DFT results

Within r²SCAN, YAP (YAlO$_{3}$) is found to have an electronic dielectric constant of 3.84, an ε$_{0}$ − ε$_{∞}$ of 12.9, a real part of the refractive index of 1.96, a double refraction of 0.032, a reflectivity below the band gap of 0.105 and an electronic polarizability of 5.91 Å³ per formula unit. Experiment gives it an electronic permittivity of 3.625 (orthorhombic distorted perovskite (Pbnm), single crystal, along b, 300 K, spectroscopic ellipsometry), a refractive index of 1.95 and a size of the birefringence of 0.017 (single crystal, at 589 nm).

CuAu-I GaAlAs$_{2}$ was studied in HSE06, where its electronic dielectric constant equals 9.40, its real part of the refractive index equals 3.07, its double refraction equals 0.004, its reflectivity below the band gap equals 0.258 and its electronic polarizability equals 16.1 Å³ per formula unit.

Within r2SCAN+U and HSE06, CaCoFeF$_{6}$ (space group No. 102) is found to have an electronic dielectric constant of 2.23, an ε$_{0}$ − ε$_{∞}$ of 4.90, a real part of the refractive index of 1.49, a double refraction of 0.021, a reflectivity below the band gap of 0.039 and an electronic polarizability of 8.23 Å³ per formula unit.

Within r2SCAN and HSE06, CuP$_{2}$TeO$_{8}$ (space group No. 11) (remark: has imaginary modes) is found to have an electronic dielectric constant of 3.32, a real part of the refractive index of 1.82, a double refraction of 0.198, a reflectivity below the band gap of 0.085, an electronic polarizability of 15.8 Å³ per formula unit and a highest polar LO phonon frequency of 1264 cm-1.